| formula | space group | case | observed | theory | remark | result |
|---|---|---|---|---|---|---|
| Al3B5N8 | Cm | S substitutional on N (site 4 of 6), 1-in-16 replacement | - | HSE06 | doubtful | calculated largest gap near EF 1.387 eV |
| calcium diazenide | I4/mmm | C substitutional on N, 1-in-16 replacement | - | MS2 | doubtful: it includes the strain energy of another functional's geometry | substitution energy E_sub -0.01 eV |
| SnGeO4 | I-4m2 | (100) facet, 7.8 Å thick | - | r2SCAN | - | γ_surf 0.97 J/m2 |
| Na2Li2TeSe | R3m | Zn substitutional on Na (next to 6 Li, 1 Se and 3 Te), dopant: Zn, 12.5% | - | r2SCAN | doubtful | net spin magnetisation per cell 0.089 μ_B; maximum atom-resolved spin moment 0.022 μ_B |
| wurtzite CdS | P63mc | (10-10) surface, 10.7 Å film | CdS (P63mc): electron affinity = 4.5 eV (n-type) | PBEsol | - | electron affinity (EA) 4.50 eV |
| Ti2NCl | P-3m1 | (10-10) facet, 7.9 Å thick | - | PBE | - | workfunction 4.58 eV |
| wurtzite indium antimonide | - | (10-10) facet, 12.0 Å thick | - | PBEsol | - | average nearest-neighbor distance ⟨dNN⟩ 2.798 angstrom; slab thickness between the outermost nuclei 9.939 angstrom; minimum interatomic distance 2.751 angstrom |
| hexagonal-diamond germanium | - | (11-20) facet, film thickness: 8.1 Å, termination: H | - | HSE06 | - | IP 5.06 eV |
| TiNbO4 | Pnc2 | (010) facet, 7.0 Å thick | - | PBEsol | - | γ_surf 1.26 J/m2 |
| SnGeSSe3 | - | sheet | - | r2SCAN | doubtful | IP 6.07 eV |
| Y3Sc4N7 | R3m | - | - | r2SCAN | - | calculated largest gap near EF 0.378 eV; calculated energy of the lowest unoccupied state relative to the highest occupied state 0.378 eV |
| Pb2HfTiO6 | P4mm | neutral Hf interstitial, 30-atom cell | - | PBE | - | largest displacement magnitude among host-lattice atoms 1.091 angstrom |
| Bi2Sb2S3Te3 | Cm | two-dimensional crystal, layer number N = 1 | - | HSE06 | - | calculated Eg 1.20 eV |
| BC8 silicon | - | (001) facet, film thickness: 13.3 Å, termination: H | bulk Si (Ia-3): band gap = 0.03 eV (far-infrared transmission) | HSE06 | - | calculated Eg (direct) 0.534 eV |
| epsilon-cobalt monosilicide | - | (001) facet, 11.0 Å thick | CoSi (P213): work function = 4.87 eV (polycrystal) | PBEsol | - | workfunction 4.58 eV |
| TaCu | R-3m | (10-10) surface, 5.7 Å film | - | PET-OMAD-S (machine-learned potential) | - | γ_surf 2.02 J/m2 |
| Ge8S4Te3Se | Cm | - | - | LDA | - | calculated Eg 0.68 eV |
| Ge3Si5 | Pm | neutral Ge vacancy (site 1 of 3), 32-atom cell, Ge-rich | - | SevenNet-l3i5 (machine-learned potential) | doubtful: a label or description may not fit the structure that was computed | ΔEf 2.03 eV |
| zirconia | - | (100)-oriented film, ≈9-Å-thick layer | - | PBE | - | IP 5.06 eV |
| Ga2CO | R3m | (11-20) facet, 6.6 Å thick | - | MACE-MPA-0 (machine-learned potential) | - | γ_surf 0.84 J/m2 |
| CrFeO3 | R-3 | Cd substituting for Fe, 1 in 8 | - | r2SCAN | - | net spin magnetisation per cell 12 μ_B; maximum atom-resolved spin moment 3.778 μ_B |
| rock-salt silver chloride | Fm-3m | - | volume = 21.33 Å³/atom (diffraction) | MACE-MPA-0+D3(BJ) (machine-learned potential) | - | mean atomic volume 21.1 A^3/atom |
| Mn2CoCuAl4 | Pmmm | - | - | PET-OMat-S (machine-learned potential) | - | mean atomic volume 12.8 A^3/atom |
| GaAlO3 | R3c | neutral Ga-on-Al antisite, 40-atom cell | GaAlO3 (alloy, R-3c): band gap = 6.45 eV (film, XPS energy-loss onset) | PBE+D3 | - | calculated largest gap near EF 3.841 eV; calculated energy of the lowest unoccupied state relative to the highest occupied state 3.841 eV |
| glaserite-type K3NaSe2O8 | P-3m1 | - | volume = 16.29 Å³/atom (diffraction) | r2SCAN | - | mean atomic volume 15.8 A^3/atom |
| TaNb2N3 | Cm | - | - | PBE | doubtful: it includes the strain energy of another functional's geometry | enthalpy of formation -1.25 eV per atom |
| TiSi2O6 | C2 | - | - | GW (G0W0 from PBE) | - | calculated Eg 7.22 eV |
| rhombohedral germanium selenide | - | two-dimensional crystal, 3L | - | rev-vdW-DF2 | - | average nearest-neighbor distance ⟨dNN⟩ 2.574 angstrom |
| TiWO4 | I-4m2 | - | - | r2SCAN | - | mean atomic volume 10.9 A^3/atom |
| Ga3AlAs2Sb2 | Pmm2 | neutral As on the Ga site (site 3 of 3), 32-atom simulation cell, with respect to the elemental phases | - | PBE | - | ΔEf 1.45 eV |
| cesium iodide | - | (110)-oriented film, ~10 Å thick, outermost Cs replaced by K | - | r2SCAN | - | electron affinity (EA) 1.89 eV |
| FeCoTe2 | P-4m2 | - | - | rev-vdW-DF2 | - | bulk elastic modulus 39 GPa |